DFT results

rev-vdW-DF2 run on Mo3WTe2S2Se4 in Pm finished: volume = 21.2 Å³/atom
r2SCAN meta-GGA run on LuZn2SbO6 in R3 finished: volume = 11.7 Å³/atom
PET-MAD-S 1.6 (machine-learned potential) run on NiTl2F6 in P-3m1 finished: volume = 14.9 Å³/atom
r2SCAN+D3(BJ) run on silane in C2/c, external pressure of 8 GPa (remark: doubtful: two programs disagree under rev-vdW-DF2) finished: volume = 7.8 Å³/atom
PET-OMat-S (machine-learned potential) run on MgCd2Hg2S5 in R3m, external pressure of 6 GPa finished: volume = 23.5 Å³/atom
BEEF-vdW run on TlSe-type InGaSe2 finished: volume = 27.7 Å³/atom
DFT (PBEsol) run on LaNi4Al2 in I4/mmm finished: volume = 14.2 Å³/atom
DFT (PBEsol) run on InSbTe2 in R-3m finished: volume = 30.8 Å³/atom
DFT-LDA run on HfSnSe4 in P-3m1, +1% biaxial strain in the (0001) plane finished: volume = 24.4 Å³/atom
PET-OMat-S (machine-learned potential) run on Sn4S2SeTe in R3m finished: volume = 27.7 Å³/atom
PET-MAD-S 1.6 (machine-learned potential) run on Ba4Pt in Pm-3m, +0.75% biaxial strain in the (001) plane finished: volume = 51.2 Å³/atom
r2SCAN meta-GGA run on stannite Cu2HgSnSe4 finished: volume = 24.7 Å³/atom [measured: volume = 24.25 Å³/atom (diffraction)]
r2SCAN meta-GGA run on CdMg7S5Se3 in P3m1 finished: volume = 24.3 Å³/atom
PET-MAD-S 1.6 (machine-learned potential) run on LaAg2Ga2 in I4/mmm finished: volume = 20.7 Å³/atom
MACE-MPA-0 (machine-learned potential) run on AlB2N2P in P3m1, external pressure of 2 GPa finished: volume = 9.6 Å³/atom
PET-OMat-S (machine-learned potential) run on CrCoGe in P-62m finished: volume = 13.0 Å³/atom [measured: CrCoGe (P63/mmc): volume = 12.43 Å³/atom (300 K, diffraction)]
r2SCAN meta-GGA run on vanadyl phosphate in C2/c (remark: doubtful: two programs disagree under PBEsol) finished: volume = 11.2 Å³/atom [measured: VPO5 (Pnma): volume = 11.87 Å³/atom (diffraction)]
r2SCAN meta-GGA run on WIrO4 in Cmmm finished: volume = 11.1 Å³/atom
DFT (PBEsol) run on YNiIn in P6_3/mmc finished: volume = 19.9 Å³/atom
PET-OMAD-S+D3(BJ) (machine-learned potential) run on Sc6YInAl4N12 in Cm finished: volume = 12.9 Å³/atom
DFT (PBEsol) run on Cr2B3 in Cmcm finished: volume = 7.6 Å³/atom [measured: volume = 8.10 Å³/atom (diffraction)]
DFT (PBEsol) run on TaPtSi in F-43m finished: volume = 17.5 Å³/atom
DFT (PBEsol) run on Mn2InN in P6_3/mmc (remark: not the ground state) finished: volume = 11.9 Å³/atom
MACE-MPA-0 (machine-learned potential) run on PbSn4HgSe6 in P2/m, +1% biaxial strain in the (010) plane finished: volume = 27.6 Å³/atom